Computed values

crystal; symmetry; method; V/N [Å³/atom]; experimental value
ilmenite-type NaNbO3; R-3; DFT-PBEsol; 12.8; volume 12.83 Å³/atom (diffraction)
tungsten mononitride (WN); P63/mmc; DFT-PBEsol; 9.9; WN (P-6m2): volume 10.23 Å³/atom (diffraction)
Ba4Ge2Se4TeS3; Pm; MACE-MPA-0 (machine-learned potential); 32.4; -
Zn4S2SeTe; Cm; DFT-PBE; 23.0; -
NbV2As; Ama2; DFT-PBEsol; 14.1; -
Bi3SbTe6; Pm; PBE+D3(BJ); 33.1; -
delafossite silver gallium oxide; R-3m; DFT-PBEsol; 11.9; AgGaO2 (Pna21): volume 13.59 Å³/atom (293 K, diffraction)
Cd2SSe; P4/mmm; DFT-PBEsol; 21.1; -
PdNiInSb; Pmn21; PET-OMat-S (machine-learned potential); 18.7; -
In4Ga4SbAs3Bi4; R3m; DFT-PBEsol; 30.9; -
VMoN2; P-3m1; DFT (LDA); 9.0; -
CsRbLiInCl6; R3m; vdW-DF; 29.9; -